Ag$_2$GeS$_3$ (Cc)
functional: the study of doping limits (r2SCAN+rVV10, against HSE06's band edges)
n-type doping limit below the conduction-band bottom: 0.48 eV

Sc$_2$GeTe$_4$ (C2/m)
functional: DFT-r2SCAN
volume: 29.9 Å³/atom

Zn$_{15}$MoO$_{16}$ (Cm)
functional: DFT-r2SCAN
shear modulus: 37 GPa
Young's modulus: 102 GPa

MnAl$_3$ (P$\bar{3}$m1)
functional: DFT-r2SCAN
remark: the magnetic order is undecided
net moment: 0.07 μB/atom

kesterite AgCuZnSnS$_4$
functional: r2SCAN+rVV10
theoretical band gap: 0.53 eV
expt.: AgCuZnSnS4 (I-4): band gap 1.57 eV (film, reflectance)

Cs4Ca3F10 (I4/mmm)
functional: DFT-r2SCAN
shear modulus: 22 GPa
Young's modulus: 57 GPa

Zr$_6$FeGa$_2$ (P$\bar{6}$2m), (21$\bar{3}$0) face
functional: DFT-r2SCAN
surface energy: 1.75 J/m2

Bi$_7$CrSb$_{24}$S$_{48}$ (P1)
functional: r2SCAN+rVV10
remark: the magnetic order is undecided
largest atomic moment: 2.69 μB
magnetisation: 0.02 T
lead of parallel spins over the best other order: 0.0 meV per magnetic atom

TmCo2Si2 (I4/mmm, tetragonal)
functional: DFT-r2SCAN
volume: 14.1 Å³/atom

V$_3$Si$_2$ (P4/mbm), (100) face
functional: DFT-PBEsol
surface energy: 2.57 J/m2

La3ScO6 (R-3), interstitial Ni
functional: r2SCAN, against HSE06's band edges
defect's donor level, below the conduction-band bottom: 2.56 eV
defect's acceptor level, above the valence-band top: 4.79 eV
defect's deepest level, from the nearer band edge: 2.56 eV

PbSi$_3$ (P$\bar{4}$m2), (001) face
functional: r2SCAN+rVV10
surface energy: 0.81 J/m2

CeAu2In (Fm-3m)
functional: DFT-PBEsol
volume: 21.4 Å³/atom
expt.: volume 22.28 Å³/atom (diffraction)

half-Heusler MgNiSb
functional: r2SCANh
volume: 18.1 Å³/atom

realgar (As$_4$S$_4$) (P2$_1$/c), (12$\bar{1}$) face
functional: r2SCAN+rVV10
surface energy: 0.19 J/m2

Ti$_2$SnO$_6$ (P$\bar{3}$1m)
functional: DFT-HSE06
complexity factor of the electrons in HSE06: 2
electron mass in HSE06, in the lightest direction: 0.75 mₑ
electron mass in HSE06, in the heaviest direction: 1.02 mₑ
least vertical distance from the electrons' band to the next, near its edge, in HSE06: 1.14 eV
assured complexity factor of the electrons in HSE06: 2
assured density-of-states mass of the electrons in HSE06: 1.29 mₑ